low-temperature clinopyroxene LiVSi2O6: theory against experiment

Volume: expt.: 10.24 Å³/atom (113 K, diffraction) | calculated: r2SCAN+U 10.31 Å³/atom